Formula; Symmetry; Functional; Remark; Result; lab value
CsMnCl3; P63/mmc; r2SCAN+U+rVV10; -; volume 27.7 Å3/atom; CsMnCl3 (R3m): volume 28.11 Å³/atom (diffraction)
K2PdF6; P-3m1; DFT-HSE06; -; calculated minimum direct band gap 4.39 eV; -
orthorhombic CsBaBr₂Cl; #62; DFT-PBE; -; "crystallographic density Dx 3.77 g/cc; E_hull (compound itself excluded from the hull) 19 meV per atom; cohesion energy 3.53 eV atom⁻¹"; -
orthorhombic YNi₂Al₃; #63; DFT-r2SCAN; -; "modulus of rigidity (G) 60 GPa; E 153 GPa"; -
cubic CrV₃O₆; #206; DFT-r2SCAN; -; total magnetic moment per atom 0.00 Bohr magnetons per atom; -
orthorhombic Cs₂WO₃Te; #36; r2SCAN+rVV10; -; total magnetic moment per atom 0.00 Bohr magnetons per atom; -
cubic Mg₃NiO₄; #221; DFT-HSE06; -; ΔHf -2.48 eV atom⁻¹; -
cubic RuCd₂H₆; #225; r2SCANh; -; total magnetic moment per atom 0.00 Bohr magnetons per atom; -
FeV3O8; Cm; r2SCAN+U; -; calculated band gap Eg 1.00 eV; -
NaScSnS4; P4122; DFT-r2SCAN; -; ΔHf -1.29 eV atom⁻¹; -
hexagonal VWC₂; #194; DFT-r2SCAN; -; "crystallographic density Dx 11.02 g/cc; E_hull (compound itself excluded from the hull) 30 meV per atom; cohesion energy 7.33 eV atom⁻¹; total density of states (TDOS) at EF 0.21 per eV per atom"; -
hcp Tc(101̄1); -; DFT-r2SCAN; -; workfunction 4.71 eV; Tc (P63/mmc): work function 4.88 eV (polycrystal)
tetragonal LiCaUF₈; #82; DFT-r2SCAN; the magnetic order is undecided; "maximum atomic magnetic moment μ_max 0.86 μ_B; saturation magnetisation μ_0M_s 0.08 T; energy of the lowest non-ferromagnetic order relative to the ferromagnetic state 0.0 meV per magnetic atom"; -
monoclinic NaAgBi₂Te₄; #10; r2SCAN+rVV10; -; "Debye velocity vD 1.82 km/s; highest acoustic velocity v_max over all propagation directions 3.43 km/s; slowest speed of sound in any crystal direction 1.40 km/s; acoustic impedance Z (polycrystal) 22.4 MRayl; Cahill minimum thermal conductivity κ_min at 300 K 0.36 W m⁻¹ K⁻¹"; -
monoclinic Ca₂BCN; #8; r2SCAN+rVV10; -; ΔHf -0.83 eV atom⁻¹; -
orthorhombic KInSn₂; #19; DFT-r2SCAN; -; volume 32.1 Å3/atom; -
Heusler Ru₂NbGa; #225; DFT-PBEsol; -; total magnetic moment per atom 0.00 Bohr magnetons per atom; -
trigonal K₅Ni₂Sn₅As₆; #156; DFT-r2SCAN; -; volume 27.3 Å3/atom; -
Cs2WO2F4; Cm; HSE06+D3; -; total magnetic moment per atom 0.00 Bohr magnetons per atom; -
orthorhombic MnPtF₈; #44; DFT-PBE; -; total magnetic moment per atom 0.00 Bohr magnetons per atom; -
Nb9O18I10; P-1; DFT-HSE06; -; calculated band gap Eg 1.73 eV; -
tetragonal ZrVGe; #129; DFT-r2SCAN; -; "crystallographic density Dx 7.06 g/cc; cohesion energy 5.50 eV atom⁻¹; total density of states (TDOS) at EF 0.40 per eV per atom"; -
RbSnCl3; R3m; DFT-r2SCAN; -; volume 52.0 Å3/atom; -
monoclinic Ba₂SnTeS₂; #8; r2SCAN+rVV10; -; weight loss as sulfur in the first decomposition step 5.5 %; -
orthorhombic CaMn₂N₂; #44; DFT-r2SCAN; -; volume 14.8 Å3/atom; -
tetragonal YbNi₄P₂; #136; DFT-PBEsol; -; Hubbard-I promotion energy of an f electron into empty conduction states 5.5 eV; -
hexagonal SrCuP; #194; DFT-r2SCAN; -; ΔHf -0.96 eV atom⁻¹; -
rhombohedral Mn₃Ni₄Al; #166; DFT-r2SCAN; -; "maximum atomic magnetic moment μ_max 3.77 μ_B; saturation magnetisation μ_0M_s 1.73 T; abs(P(EF)) 54 %; energy of the lowest non-ferromagnetic order relative to the ferromagnetic state 18 meV per magnetic atom"; -
tetragonal ZnBe₂Pt₂S₅; #119; r2SCAN, on the structure from HSEsol; -; optical relative permittivity at the r²SCAN level 7.56; -
hexagonal La₂GeTe; #194; DFT-r2SCAN; -; "crystallographic density Dx 5.93 g/cc; cohesion energy 4.97 eV atom⁻¹; total density of states (TDOS) at EF 0.03 per eV per atom"; -
Ni3Al4; P4/mmm; DFT-PBE; -; ΔHf -0.56 eV atom⁻¹; -
monoclinic AcThPSe₃; #11; DFT-HSE06; -; calculated band gap Eg 0.30 eV; -